First-principles data

## wurtzite Si0.5Ge0.5 (space group P63mc)
GFN1-xTB (tight binding) results
computed smallest direct gap: 1.050 eV

## Ba2TiO4 (space group I4/mmm), on the lattice of Ba2HfO4
GLLB-SC results
computed smallest direct gap: 3.766 eV

## PdSeS (space group Pca21), +1.6% biaxial strain in the (001) plane, other dimensions held
HSEsol results
computed smallest direct gap: 1.188 eV
experiment: unstrained PdSeS (alloy, Pbca): band gap = 0.65 eV

## tetragonal CaTiO3, +2% biaxial strain in the (001) plane
RPBE results
computed smallest direct gap: 2.086 eV
experiment: unstrained CaTiO3 (orthorhombic perovskite, Pnma): smallest direct gap = 3.5 eV (Gamma-Gamma, approximate)

## Ba2ZrTiO6 (space group P4/mmm)
LDA results
computed smallest direct gap: 1.912 eV

## Pb2HfTiO6 (space group Fm-3m), +0.75% biaxial strain in the (001) plane
PBEsol0 results
remark: doubtful: the step to a band edge, which was taken from another method's bands, may not hold here
computed smallest direct gap: 4.640 eV

## SnSi4C5 (space group I-4m2), +1.5% biaxial strain in the (100) plane
LDA results
computed smallest direct gap: 1.075 eV

## ferroelectric LiTaO3 (space group R3c)
HSE06 results
computed smallest direct gap: 5.372 eV
experiment: smallest direct gap = 4.9 eV (298 K)

## Ga2PAs (space group P-4m2), on the lattice of Al2PAs
PBE0@PBE results
computed smallest direct gap: 2.494 eV
experiment: GaP0.5As0.5 (alloy, F-43m): smallest direct gap = 2.04 eV (polycrystal, 1e+17 carriers per cm³, 300 K, electroreflectance)

## HfZrTi2O8 (space group Pm), +3% uniaxial strain along [010]
PBEsol results
computed smallest direct gap: 2.850 eV

## W2SiGeO8 (space group Pm)
PBE results
remark: doubtful: the gap is so narrow that the bands may be crossed or inverted
computed smallest direct gap: 0.441 eV

## AuAlHf2O6 (space group Pmm2), at 5 GPa
PBE results
computed smallest direct gap: 0.892 eV

## Cd3F2Br2Cl2 (space group Fmmm), -0.5% uniaxial strain along [001]
HSE06@PBE results
computed smallest direct gap: 3.336 eV

## PbSiS3 (space group R3c), +2% uniaxial strain along [0001], other dimensions held
HSE06 results
computed smallest direct gap: 2.214 eV

## CaGa2P2 (space group R-3m)
LAK results
computed smallest direct gap: 1.445 eV

## 3C-SiC (space group F-43m), +1.5% biaxial strain in the (110) plane
GFN1-xTB (tight binding) results
computed smallest direct gap: 3.679 eV
experiment: unstrained SiC (3C, F-43m): smallest direct gap = 6.0 eV (298 K)

## NaLiNb2O6 (space group R3), +3.6% biaxial strain in the (0001) plane, other dimensions held
HSE06@PBE results
computed smallest direct gap: 4.907 eV

## HfTiGe2O8 (space group Pm), +0.8% uniaxial strain along [010]
PBEsol results
computed smallest direct gap: 3.480 eV

## InPO4 (space group Pnma), +2.4% uniaxial strain along [010], other dimensions held
SCAN results
computed smallest direct gap: 3.517 eV

## HfSSe (space group R3m)
HSE06@PBE results
computed smallest direct gap: 1.890 eV

## SnPb4SSe4 (space group I4mm)
rev-vdW-DF2 results
remark: doubtful: the gap is so narrow that the bands may be crossed or inverted
computed smallest direct gap: 0.048 eV

## B2 KBr
PBEsol results
computed smallest direct gap: 4.255 eV
experiment: KBr (rock salt, Fm-3m): band gap = 7.4 eV (mostly low-temperature values)

## ZrGeTe4 (space group Cmc21), -3.6% uniaxial strain along [001]
PBE0@PBE results
computed smallest direct gap: 1.530 eV

## C40 MoSi2
HSE06 results
computed smallest direct gap: 1.141 eV